DFT results

orthorhombic BeZn2Te3 (space group Cmc21) was studied in DFT (r2SCAN) (remark: doubtful), where its average lattice thermal conductivity at 300 K equals 13.74 W/m-K and its κl,avg (300 K, no isotope scattering) equals 14.32 W/m-K.
ScCu2GaO4 (space group P-3m1) (+1.5% biaxial strain in the (0001) plane) was studied in PET-OMat-S (machine-learned potential), where its average lattice thermal conductivity at 300 K equals 10.20 W/m-K, its basal-plane (⊥ c) lattice thermal conductivity at T = 300 K equals 8.067 W/m-K, its lattice contribution to the c-axis thermal conductivity at 300 K equals 14.46 W/m-K and its κl,avg (300 K, no isotope scattering) equals 10.36 W/m-K.
Within PET-MAD-S 1.6 (machine-learned potential), chalcopyrite BeSiN2 is found to have an average lattice thermal conductivity at 300 K of 159.8 W/m-K, a basal-plane (⊥ c) lattice thermal conductivity at T = 300 K of 152.2 W/m-K, a lattice contribution to the c-axis thermal conductivity at 300 K of 174.9 W/m-K and a κl,avg (300 K, no isotope scattering) of 166.6 W/m-K.
tetragonal SiS2 (space group I-42d) was studied in PET-OMAD-S (machine-learned potential), where its average lattice thermal conductivity at 300 K equals 8.958 W/m-K, its basal-plane (⊥ c) lattice thermal conductivity at T = 300 K equals 8.124 W/m-K, its lattice contribution to the c-axis thermal conductivity at 300 K equals 10.63 W/m-K and its κl,avg (300 K, no isotope scattering) equals 9.074 W/m-K.
Within PET-OMAD-S (machine-learned potential), rhombohedral ordered Hg0.5Zn0.5Se (space group R3m) is found to have an average lattice thermal conductivity at 300 K of 1.479 W/m-K, a basal-plane (⊥ c) lattice thermal conductivity at T = 300 K of 1.700 W/m-K, a lattice contribution to the c-axis thermal conductivity at 300 K of 1.038 W/m-K and a κl,avg (300 K, no isotope scattering) of 1.493 W/m-K.
zircon-type YVO4 was studied in PET-OMAD-S (machine-learned potential), where its average lattice thermal conductivity at 300 K equals 7.628 W/m-K, its basal-plane (⊥ c) lattice thermal conductivity at T = 300 K equals 6.178 W/m-K, its lattice contribution to the c-axis thermal conductivity at 300 K equals 10.53 W/m-K and its κl,avg (300 K, no isotope scattering) equals 7.639 W/m-K. Experimentally, YVO4 (I41/amd) has a thermal conductivity of 9.6 W/(m K) (zircon, single crystal, along a, 300 K, undoped), a thermal conductivity of 8.9 W/(m K) (in the basal plane, 295 K, quasi-one-dimensional flash method) and a thermal conductivity of 9.5 W/(m K) (single crystal, along c, undoped, approximate literature average).
Within DFT (r2SCAN), cubic Na2WO4 is found to have an average lattice thermal conductivity at 300 K of 2.585 W/m-K and a κl,avg (300 K, no isotope scattering) of 2.604 W/m-K.
rhombohedral CuGePSe (space group R3m) was studied in PET-OMAD-S (machine-learned potential) (remark: metallic, and in good metals electrons carry most of the heat; the lattice part leaves out scattering by electrons, so may be too high), where its average lattice thermal conductivity at 300 K equals 13.13 W/m-K, its basal-plane (⊥ c) lattice thermal conductivity at T = 300 K equals 13.59 W/m-K, its lattice contribution to the c-axis thermal conductivity at 300 K equals 12.23 W/m-K and its κl,avg (300 K, no isotope scattering) equals 13.59 W/m-K.
rhombohedral ordered MgS0.5Te0.5 (space group R3m) (+4.5% isotropic strain within the (0001) plane) was studied in PET-MAD-S 1.6 (machine-learned potential), where its average lattice thermal conductivity at 300 K equals 8.315 W/m-K, its basal-plane (⊥ c) lattice thermal conductivity at T = 300 K equals 8.776 W/m-K, its lattice contribution to the c-axis thermal conductivity at 300 K equals 7.394 W/m-K and its κl,avg (300 K, no isotope scattering) equals 8.727 W/m-K.
Within PET-OMAD-S (machine-learned potential), RbScO2 (space group R-3m) is found to have an average lattice thermal conductivity at 300 K of 7.348 W/m-K, a basal-plane (⊥ c) lattice thermal conductivity at T = 300 K of 8.244 W/m-K, a lattice contribution to the c-axis thermal conductivity at 300 K of 5.558 W/m-K and a κl,avg (300 K, no isotope scattering) of 7.391 W/m-K.
Within PET-OMat-S (machine-learned potential), tetragonal CaCu2O4 (space group I41/a) is found to have an average lattice thermal conductivity at 300 K of 12.54 W/m-K, a basal-plane (⊥ c) lattice thermal conductivity at T = 300 K of 11.91 W/m-K, a lattice contribution to the c-axis thermal conductivity at 300 K of 13.80 W/m-K and a κl,avg (300 K, no isotope scattering) of 12.68 W/m-K.
cubic InBi (space group F-43m) was studied in DFT (r2SCAN) (remark: doubtful: two programs disagree under PBEsol), where its average lattice thermal conductivity at 300 K equals 9.264 W/m-K and its κl,avg (300 K, no isotope scattering) equals 9.271 W/m-K. When InBi (P4/nmm) is measured, the thermal conductivity is 0.011 W/(cm K).
trigonal ordered Cd0.5Hg0.5Se (space group P3m1) (3/3 SL) was studied in DFT-PBEsol (remark: doubtful), where its average lattice thermal conductivity at 300 K equals 1.314 W/m-K, its lattice contribution to the c-axis thermal conductivity at 300 K equals 1.011 W/m-K and its κl,avg (300 K, no isotope scattering) equals 1.326 W/m-K.
Zr2SiGeO8 (space group I-4m2) was studied in DFT (r2SCAN), where its average lattice thermal conductivity at 300 K equals 13.38 W/m-K, its basal-plane (⊥ c) lattice thermal conductivity at T = 300 K equals 13.31 W/m-K, its lattice contribution to the c-axis thermal conductivity at 300 K equals 13.52 W/m-K and its κl,avg (300 K, no isotope scattering) equals 13.59 W/m-K.
rhombohedral RbLi2Bi (space group R-3m) was studied in DFT-PBEsol (remark: doubtful), where its average lattice thermal conductivity at 300 K equals 0.956 W/m-K, its basal-plane (⊥ c) lattice thermal conductivity at T = 300 K equals 1.249 W/m-K, its lattice contribution to the c-axis thermal conductivity at 300 K equals 0.370 W/m-K and its κl,avg (300 K, no isotope scattering) equals 0.983 W/m-K.
Within PET-OMat-S (machine-learned potential), Mg5ZnO6 (space group R32) (-0.5% biaxial strain in the (0001) plane) is found to have an average lattice thermal conductivity at 300 K of 20.19 W/m-K, a basal-plane (⊥ c) lattice thermal conductivity at T = 300 K of 14.81 W/m-K, a lattice contribution to the c-axis thermal conductivity at 300 K of 30.95 W/m-K and a κl,avg (300 K, no isotope scattering) of 20.79 W/m-K.
Within DFT (r2SCAN), rhombohedral BeHgS2 (space group R3m) (remark: doubtful: two programs disagree under PBEsol) is found to have an average lattice thermal conductivity at 300 K of 2.886 W/m-K, a basal-plane (⊥ c) lattice thermal conductivity at T = 300 K of 3.351 W/m-K, a lattice contribution to the c-axis thermal conductivity at 300 K of 1.956 W/m-K and a κl,avg (300 K, no isotope scattering) of 2.900 W/m-K.
orthorhombic ZnTe (space group Pnma) was studied in PET-MAD-S 1.6 (machine-learned potential) (remark: doubtful: it relaxed to a cell whose proportions differ from the given one's by over 8%), where its average lattice thermal conductivity at 300 K equals 2.437 W/m-K and its κl,avg (300 K, no isotope scattering) equals 2.462 W/m-K. As measured, ZnTe (cubic, F-43m) has a thermal conductivity of 0.18 W/(cm K) (300 K).
Within PET-MAD-S 1.6+D3(BJ) (machine-learned potential), orthorhombic B4PAsSb2 (space group Amm2) (-0.75% isotropic strain within the (010) plane) is found to have an average lattice thermal conductivity at 300 K of 161.9 W/m-K and a κl,avg (300 K, no isotope scattering) of 191.5 W/m-K.
NaCl-type CaSe was studied in PET-OMAD-S (machine-learned potential), where its average lattice thermal conductivity at 300 K equals 14.70 W/m-K and its κl,avg (300 K, no isotope scattering) equals 15.84 W/m-K.
4H-SnS2 (space group P63mc) was studied in rev-vdW-DF2, where its average lattice thermal conductivity at 300 K equals 8.980 W/m-K, its basal-plane (⊥ c) lattice thermal conductivity at T = 300 K equals 12.49 W/m-K, its lattice contribution to the c-axis thermal conductivity at 300 K equals 1.966 W/m-K and its κl,avg (300 K, no isotope scattering) equals 9.157 W/m-K. As measured, SnS2 (P-3m1) has a thermal conductivity of 3.45 W/(m K) (nanostructure, 16 nm, in the basal plane, 295 K, microfabricated thermoelectric measurement platform).
Within PET-OMat-S (machine-learned potential), rhombohedral ordered AlP0.6As0.4 (space group R3m) (-1.2% isotropic strain within the (0001) plane) is found to have an average lattice thermal conductivity at 300 K of 43.29 W/m-K, a basal-plane (⊥ c) lattice thermal conductivity at T = 300 K of 50.95 W/m-K, a lattice contribution to the c-axis thermal conductivity at 300 K of 27.97 W/m-K and a κl,avg (300 K, no isotope scattering) of 43.29 W/m-K.
Within PET-OMAD-S (machine-learned potential), GaAlP2 (space group P-4m2) (-0.5% biaxial strain in the (001) plane) is found to have an average lattice thermal conductivity at 300 K of 43.67 W/m-K, a basal-plane (⊥ c) lattice thermal conductivity at T = 300 K of 45.83 W/m-K, a lattice contribution to the c-axis thermal conductivity at 300 K of 39.35 W/m-K and a κl,avg (300 K, no isotope scattering) of 44.61 W/m-K.
Within PET-MAD-S 1.6 (machine-learned potential), tetragonal Sr2BeN2 (space group I4/mmm) is found to have an average lattice thermal conductivity at 300 K of 8.291 W/m-K, a basal-plane (⊥ c) lattice thermal conductivity at T = 300 K of 8.350 W/m-K, a lattice contribution to the c-axis thermal conductivity at 300 K of 8.174 W/m-K and a κl,avg (300 K, no isotope scattering) of 8.318 W/m-K.
trigonal Al2WO6 (space group P-31m) (7.5 GPa) was studied in PET-MAD-S 1.6 (machine-learned potential), where its average lattice thermal conductivity at 300 K equals 28.59 W/m-K, its basal-plane (⊥ c) lattice thermal conductivity at T = 300 K equals 27.46 W/m-K, its lattice contribution to the c-axis thermal conductivity at 300 K equals 30.84 W/m-K and its κl,avg (300 K, no isotope scattering) equals 28.95 W/m-K.
cubic ordered Zn0.75Cd0.25S (space group P-43m) was studied in PET-OMAD-S (machine-learned potential), where its average lattice thermal conductivity at 300 K equals 15.91 W/m-K and its κl,avg (300 K, no isotope scattering) equals 17.14 W/m-K.
Within PET-OMAD-S (machine-learned potential), trigonal GaAl2N3 (space group P3m1) (1.5 GPa) is found to have an average lattice thermal conductivity at 300 K of 135.3 W/m-K, a basal-plane (⊥ c) lattice thermal conductivity at T = 300 K of 159.5 W/m-K, a lattice contribution to the c-axis thermal conductivity at 300 K of 86.97 W/m-K and a κl,avg (300 K, no isotope scattering) of 142.7 W/m-K.
orthorhombic Al4P2AsSb (space group Pmm2) (1 GPa) was studied in PET-OMAD-S+D3(BJ) (machine-learned potential), where its average lattice thermal conductivity at 300 K equals 25.44 W/m-K and its κl,avg (300 K, no isotope scattering) equals 25.72 W/m-K.
Within PET-MAD-S 1.6 (machine-learned potential), MgZnO2 (space group C222) is found to have an average lattice thermal conductivity at 300 K of 28.20 W/m-K and a κl,avg (300 K, no isotope scattering) of 30.08 W/m-K.
orthorhombic Zn3Te2O (space group Cmc21) was studied in PET-MAD-S 1.6 (machine-learned potential), where its average lattice thermal conductivity at 300 K equals 6.328 W/m-K and its κl,avg (300 K, no isotope scattering) equals 6.505 W/m-K.
Within DFT (r2SCAN), TiSi3O8 (space group C2/m) (remark: doubtful) is found to have an average lattice thermal conductivity at 300 K of 21.87 W/m-K and a κl,avg (300 K, no isotope scattering) of 22.08 W/m-K.
Within DFT (r2SCAN), tetragonal ordered Ge0.25Si0.75 (space group P-4m2) (-0.75% isotropic strain within the (001) plane) (remark: doubtful: two programs disagree under PBEsol) is found to have an average lattice thermal conductivity at 300 K of 90.45 W/m-K, a lattice contribution to the c-axis thermal conductivity at 300 K of 80.89 W/m-K and a κl,avg (300 K, no isotope scattering) of 101.3 W/m-K. Experimentally, Ge0.25Si0.75 (alloy, amorphous) has a thermal conductivity of 0.76 W/(m K) (298 K, sputtered film, out-of-plane) and a thermal conductivity of 0.76 W/(m K) (298 K, cross-plane, sputtered film).